rhombohedral Sb2Te3 (space group No. 167) by MACE-MPA-0 (machine-learned potential) (remark: without LO-TO splitting) -> highest Γ-point phonon frequency 139 cm^-1; vs expt.: Sb2Te3 (rhombohedral layered tetradymite type, R-3m): highest zone-centre phonon 165.3 cm⁻¹ (single crystal, 300 K, Raman spectroscopy)
monoclinic HfTa3C2 (space group No. 12) by PET-MAD-S 1.6 (machine-learned potential) (remark: without LO-TO splitting) -> highest Γ-point phonon frequency 664 cm^-1